We ran GGA-PBEsol on AuRbSe (Cmcm) ((100) in-plane biaxial strain of +1.6%) and found that its lattice constant a is 6.756 Å, its lattice parameter b is 8.492 Å, its unit-cell parameter c is 6.901 Å, its ρ is 6.064 g/cm³, its mean nearest-neighbour distance is 2.757 Å and its smallest first-neighbour distance of selenium is 2.425 Å. Measurements on AuRbSe (Cmcm) find a = 6.782, b = 8.332, c = 6.744 Å (diffraction, on the paper's own axes).
We ran GGA-PBE on La2ZnTi3O10 (I-4m2) (+1.6% biaxial strain in the (110) plane) and found that its lattice constant a is 3.850 Å, its unit-cell parameter c is 27.84 Å, its ρ is 5.207 g/cm³, its mean nearest-neighbour distance is 1.999 Å, its smallest first-neighbour distance of oxygen is 1.810 Å and its maximum first-shell O–neighbour separation r_max is 1.985 Å.
We ran GGA-PBE on BrKO₃ (R3m) ((0001) in-plane biaxial strain of -1%) and found that its lattice constant a is 5.988 Å, its unit-cell parameter c is 8.885 Å, its ρ is 3.015 g/cm³, its mean nearest-neighbour distance is 1.928 Å, its smallest first-neighbour distance of bromine is 1.691 Å and its maximum first-shell Br–neighbour separation r_max is 1.691 Å. As measured, unstrained BrKO3 (R3m) has a = 6.011, c = 8.152 Å and a density of 3.27 g/cm³.
We ran r²SCAN on LuO₈ScTa₂ (Cm) and found that its lattice constant a is 13.14 Å, its lattice parameter b is 3.932 Å, its unit-cell parameter c is 6.946 Å, its ρ is 6.862 g/cm³, its mean nearest-neighbour distance is 1.952 Å and its lattice angle β of the conventional cell is 106.9 deg.
We ran GGA-PBE on As₄CrNa₆ (P6₃mc) and found that its lattice constant a is 9.320 Å and its unit-cell parameter c is 7.255 Å.
When Ti4Pt3NiGe4 (R3m) (+1.5% biaxial strain in the (0001) plane) is calculated with r²SCAN, the lattice constant a is 4.216 Å, the unit-cell parameter c is 40.30 Å, the ρ is 9.040 g/cm³, the mean nearest-neighbour distance is 2.525 Å, the smallest first-neighbour distance of nickel is 2.404 Å and the maximum first-shell Ni–neighbour separation r_max is 2.543 Å.
We ran PBE+D3(BJ) on HfSe₄Zr (C2/m) and found that its lattice constant a is 13.72 Å, its lattice parameter b is 3.730 Å, its unit-cell parameter c is 6.449 Å, its ρ is 6.674 g/cm³, its mean nearest-neighbour distance is 2.669 Å and its lattice angle β of the conventional cell is 118.0 deg.
When tetragonal BaFe2As2 (I4/mmm) (-1.2% biaxial strain in the (001) plane) is calculated with GGA-PBEsol, the lattice constant a is 3.871 Å, the unit-cell parameter c is 12.62 Å, the ρ is 7.004 g/cm³, the mean nearest-neighbour distance is 2.505 Å, the smallest first-neighbour distance of arsenic is 2.296 Å and the maximum first-shell As–neighbour separation r_max is 2.296 Å. As measured, unstrained BaFe2As2 (tetragonal ThCr2Si2-type, I4/mmm) has a = 3.962, c = 13.017 Å (powder, 297 K, X-ray diffraction).
We ran GGA-PBEsol on GaInPSb (Cm) (ε_[001] = -0.8%, uniaxial) and found that its lattice constant a is 14.02 Å, its lattice parameter b is 4.243 Å, its unit-cell parameter c is 11.91 Å, its ρ is 5.246 g/cm³, its mean nearest-neighbour distance is 2.480 Å and its smallest first-neighbour distance of antimony is 2.609 Å.
We ran rev-vdW-DF2 on Bi₄SnTe₇ (P-3m1) and found that its lattice constant a is 4.438 Å, its unit-cell parameter c is 24.13 Å, its ρ is 7.453 g/cm³, its mean nearest-neighbour distance is 3.125 Å, its smallest first-neighbour distance of tin is 3.170 Å and its maximum first-shell Sn–neighbour separation r_max is 3.170 Å. When Bi4SnTe7 (P-3m1) is measured, a = 4.4, c = 23.981 Å (powder, X-ray diffraction).
We ran GGA-PBE on rock-salt CHf (Fm-3m) and found that its lattice constant a is 4.647 Å, its ρ is 12.61 g/cm³, its mean nearest-neighbour distance is 2.324 Å, its smallest first-neighbour distance of hafnium is 2.324 Å and its maximum first-shell Hf–neighbour separation r_max is 2.324 Å. Measurements on it find a = 4.619 Å (NaCl type, 293 K) and a density of 12.7 g/cm³ (cubic).
We ran GGA-PBEsol on Cd2ZnTe3 (P3m1) and found that its lattice constant a is 4.485 Å, its unit-cell parameter c is 11.05 Å, its ρ is 5.806 g/cm³ and its mean nearest-neighbour distance is 2.719 Å.